Computed values

Q: What does HSE06 give for the tetragonal FeRuSrGe2 (100) surface (No. 119) (t_film = 6.1 Å)?
A: The net spin moment is 0.69 μB/atom.

Task: estimate the r2SCAN result for the B2 CoSc (110) surface (t_film = 8.7 Å) (remark: doubtful).
Answer: net spin moment 0.27 μB/atom

Q: What does PBEsol+U+SOC give for tetragonal ULi3O4 (No. 139)?
A: The net spin moment is 0.09 μB/atom.

Task: estimate the r2SCAN result for monoclinic Bi3Co2MnS6 (No. 12).
Answer: net spin moment 0.34 μB/atom

Q: What does PBEsol give for the orthorhombic dicobalt carbide (110) surface (No. 58) (t_film = 6.1 Å)?
A: The net spin moment is 0.34 μB/atom.

Task: estimate the PBEsol result for tetragonal Al8Co4RhIr3 (No. 123).
Answer: net spin moment 0.04 μB/atom

Task: estimate the PBEsol result for orthorhombic NiFe2B (No. 62).
Answer: net spin moment 1.02 μB/atom

Task: estimate the HSE06 result for hexagonal Fe3Sc2Si (No. 194).
Answer: net spin moment 0.98 μB/atom

Task: estimate the r2SCAN result for the tetragonal NiMnSrGe2 (100) surface (No. 119) (t_film = 6.2 Å).
Answer: net spin moment 0.75 μB/atom

Q: What does LDA give for Sr3Cr2O8 (C2)?
A: The net spin moment is 0.15 μB/atom.
When Sr3Cr2O8 (monoclinic, orbitally ordered, C2/c) is measured, the saturation moment per atom is 0.1515 μB (single crystal, in a saturating field, 1.5 K, pulsed high-field magnetisation).

Task: estimate the r2SCAN result for the (110) surface of Fe2NiAs (I-4) (12.9 Å film).
Answer: net spin moment 1.33 μB/atom

Task: estimate the PBEsol result for orthorhombic IrZn7Cr (No. 44).
Answer: net spin moment 0.29 μB/atom

Task: estimate the PBEsol result for the (10-10) surface of PdNi5 (P-3m1) (11.0 Å film).
Answer: net spin moment 0.61 μB/atom

Task: estimate the MS-B86bl result for CoNi2 (Immm).
Answer: net spin moment 1.03 μB/atom

Q: What does r2SCAN-L give for Tb2O2Te (I4/mmm)?
A: The net spin moment is 2.40 μB/atom.

Task: estimate the HSE06 result for the tetragonal MnNb2Si2 (100) surface (No. 127) (t_film = 12.6 Å) (remark: not the ground state).
Answer: net spin moment 0.66 μB/atom

Task: estimate the r2SCAN+rVV10 result for the tetragonal Co4RuZr5 (110) surface (No. 123) (t_film = 9.0 Å).
Answer: net spin moment 0.23 μB/atom

Task: estimate the HSE06 result for the (010) surface of FePd2Ni6 (C2/m) (5.3 Å film).
Answer: net spin moment 1.06 μB/atom

Q: What does HSE06 give for the (100) surface of MnFe3Co (Imm2) (3.6 Å film)?
A: The net spin moment is 2.96 μB/atom.

Q: What does r2SCAN give for the rhombohedral CrNb2ZrC4 (11-20) surface (No. 160) (t_film = 4.7 Å)?
A: The net spin moment is 0.16 μB/atom.

Q: What does HSE06 give for rhombohedral AlNiPtCo (No. 160)?
A: The net spin moment is 0.65 μB/atom.

Task: estimate the HSE06 result for trigonal Ru2HfSr3O9 (No. 164).
Answer: net spin moment 0.27 μB/atom

Task: estimate the PBEsol result for the hexagonal SnMn3 (10-10) surface (No. 194) (t_film = 4.6 Å) (remark: doubtful).
Answer: net spin moment 0.43 μB/atom

Q: What does r2SCAN give for the hexagonal NiPdCo4 (11-20) surface (No. 187) (t_film = 6.3 Å)?
A: The net spin moment is 1.46 μB/atom.

Task: estimate the HSE06 result for the hexagonal CuFe3Sc2 (10-10) surface (No. 194) (t_film = 4.2 Å).
Answer: net spin moment 1.16 μB/atom

Task: estimate the mBEEF result for tetragonal Mn2PrGe2 (No. 139).
Answer: net spin moment 1.75 μB/atom
In the lab, it shows a saturation moment per atom of 0.78 μB (ThCr2Si2 type, powder, 4.2 K, at 20 kOe, Faraday method).

Q: What does PBEsol give for the monoclinic manganese metagermanate (001) surface (t_film = 10.3 Å) (remark: not the ground state)?
A: The net spin moment is 1.00 μB/atom.

Q: What does PBEsol give for HfZr3Ru4Co16 (P-43m)?
A: The net spin moment is 1.05 μB/atom.

Q: What does PBEsol give for the monoclinic NiFe5 (010) surface (No. 12) (t_film = 10.9 Å) (remark: not the ground state)?
A: The net spin moment is 1.71 μB/atom.

Task: estimate the PBEsol+SOC result for hexagonal Pt3U (No. 194) (remark: doubtful).
Answer: net spin moment 0.22 μB/atom

Task: estimate the LDA result for the β-cobalt (111) surface (t_film = 4.0 Å) (remark: doubtful).
Answer: net spin moment 1.66 μB/atom

Q: What does r2SCAN give for the (110) surface of CoNi2Sn4 (C2/m) (3.8 Å film) (remark: doubtful)?
A: The net spin moment is 0.30 μB/atom.